Calculated properties

WC gives CrRu3 (Pm-3m) a mean atomic volume of 13.0 A^3/atom.
optPBE-vdW predicts that CaGa6 (P4/mmm) has a mean atomic volume of 21.0 A^3/atom.
TM gives HfTi2SiC4 (P3m1) a mean atomic volume of 12.9 A^3/atom.
PET-OMAD-S (machine-learned potential) predicts that MgNi2Al (P4/mmm) has a mean atomic volume of 12.5 A^3/atom.
vdW-DF3-opt1 gives Be3ZnSe4 (P-43m) (P = 7.5 GPa) a mean atomic volume of 16.9 A^3/atom.
r2SCAN predicts that Pd9AgAu2 (P-3m1) has a mean atomic volume of 15.5 A^3/atom.
PBEsol gives MgZn2S3 (P3m1) (P = 2 GPa) a mean atomic volume of 19.7 A^3/atom.
HSE06+D3(BJ) predicts that AuHSe (Aem2) has a mean atomic volume of 19.3 A^3/atom.
CAM-B3LYP+SOC gives Ga5AlAs4Bi2 (P3m1) (remark: doubtful: the cell isn't fully relaxed) a mean atomic volume of 25.7 A^3/atom.
PET-OMat-S (machine-learned potential) gives Na2Be2PAs (P-6m2) a mean atomic volume of 18.2 A^3/atom.
r2SCAN predicts that Ba2Ca2GaSn (P-1) has a mean atomic volume of 37.9 A^3/atom.
MACE-MPA-0 (machine-learned potential) gives PdPtNi2GeSi (P4mm) a mean atomic volume of 13.4 A^3/atom.
PET-OMat-S (machine-learned potential) predicts that Mg4CuTl (I422) has a mean atomic volume of 21.4 A^3/atom.
r2SCAN predicts that CdHgZn2TeSe3 (Cm) has a mean atomic volume of 27.2 A^3/atom.
r²SCAN+rVV10 gives CaMg2As2O8 (P-3) a mean atomic volume of 14.5 A^3/atom.
r2SCAN gives BaTiTa2O8 (P-3m1) a mean atomic volume of 17.0 A^3/atom.
HSE06 gives Mg4IrCu (I422) a mean atomic volume of 18.2 A^3/atom.
r2SCAN gives InAl3AsBi3 (Amm2) a mean atomic volume of 31.2 A^3/atom.
OFR2 gives Pt6SnPb5 (R32) (biaxial ε_∥ = -0.75%, (0001) plane) a mean atomic volume of 21.4 A^3/atom.
PBEsol predicts that Zr3Pt2RuZn3 (P-62m) has a mean atomic volume of 16.7 A^3/atom.
MACE-MPA-0 (machine-learned potential) gives Cu2NiSiO4 (P2/m) (-1.6% strain applied along the [001] axis) a mean atomic volume of 10.5 A^3/atom.
PET-OMAD-S (machine-learned potential) gives SrCaHf2N4 (P4mm) (+1.6% biaxial strain in the (001) plane) a mean atomic volume of 16.2 A^3/atom.
r2SCAN gives tetragonal SrRuO3 (I4/mcm) (+2% strain applied along the [001] axis) a mean atomic volume of 12.2 A^3/atom. Experiment gives unstrained SrRuO3 (Pnma) a volume of 12.08 Å³/atom (diffraction).
PET-MAD-S 1.6 (machine-learned potential) gives Hf3MoIr2 (Cmmm) a mean atomic volume of 17.5 A^3/atom.
rev-vdW-DF2 gives FePd2Rh (I-4m2) (P = 4 GPa) a mean atomic volume of 13.7 A^3/atom.
HSE06 predicts that CsLi2Sb (Fm-3m) has a mean atomic volume of 28.0 A^3/atom.
r2SCAN predicts that Ti2Al (P63/mmc) has a mean atomic volume of 16.5 A^3/atom.
SCAN+rVV10 gives PbB2HfSe6 (R-3) a mean atomic volume of 24.7 A^3/atom.
rev-vdW-DF2 gives LaScNi2Sn2 (P-3m1) a mean atomic volume of 20.7 A^3/atom.
HSE06 gives Ga2Al3P3Sb2 (R3m) a mean atomic volume of 23.7 A^3/atom.
HSE06 gives L12 Fe3Ge (biaxial ε_∥ = -0.8%, (001) plane) a mean atomic volume of 12.8 A^3/atom. Experimentally, unstrained Fe3Ge (P63/mmc) has a volume of 12.21 Å³/atom (diffraction).
LDA predicts that SiS2 (P42/nmc) has a mean atomic volume of 19.8 A^3/atom. When SiS2 (I-42d) is measured, the volume is 21.34 Å³/atom (diffraction).